Compound, Symmetry, Case, expt., Functional, Remark, Result
Pb2CSe2, I-4m2, "As substituting for C, 1 in 5", -, revPBE+D3(BJ), doubtful: it includes the strain energy of another functional's geometry, substitution energy -2.34 eV
SrZnPF, P4/nmm, "(100) surface, 4.0 Å film", -, vdW-DF2, -, computed minimum vertical band gap 1.318 eV
hafnium carbide (HfC), P63mc, "Bi-for-Hf substitution (Bi_{Hf}) (5-fold site), 1 in 16", -, GGA-PBE, "doubtful: the moment doesn't fit the electron count, so bands are partly filled on this k-mesh", total magnetic moment per cell 0.555 μ_B; maximum local spin moment 0.055 μ_B
InGa3Se3S, P3m1, under +2% of biaxial strain in the (0001) plane (on the ordered crystal's own axes), -, B3LYP, -, computed largest eigenvalue gap in the neighborhood of the Fermi level 1.387 eV; computed gap between the highest occupied and lowest unoccupied levels 1.387 eV
SiO2, I41/amd, "(100) surface, 3.5 Å film", "SiO2 (phase not stated): mean surface energy = 0.2577 J/m² (powder, filler surface in air, sum of dispersion and polar components, gravimetric wetting measurement)", r2SCAN+rVV10, doubtful: it includes the strain energy of another functional's geometry, surface energy γ 1.24 J/m2
CaMn2PAs, P3m1, "(11-20) surface, 3.7 Å film", -, DFT-LDA, -, surface energy γ 1.43 J/m2
ordered Hg0.5Cd0.5Se, -, "slab model of the (11-20) surface, about 9 Å thick, with S for the outermost Se", -, GGA-PBEsol, -, CBM depth below vacuum 4.67 eV
Co1 Ni1 Pd1, P3m1, -, -, MACE-MPA-0 (machine-learned potential), -, volume per atom 12.7 Å^3/atom
Sb4S3Se3, Pmc21, "sheet, 1 layer", "Sb4S3Se3 (alloy, Pnma): band gap = 1.33 eV (nanostructure, optical absorption)", HSE06@PBE, -, computed minimum vertical band gap 1.743 eV
Ca8SCl15, Cm, far pair, -, MACE-MPA-0 (machine-learned potential), doubtful: it includes the strain energy of another functional's geometry, pair interaction energy E_int (negative values indicate attraction) 0.691 eV
Ga1 In5 Se6, Cm, -, -, rVV10, -, formation enthalpy -0.49 eV per atom
C1 N2 Nb2 W1, P3m1, "(11-20) slab, 8.8 Å film", -, GGA-PBE, -, computed bandgap energy 0.00 eV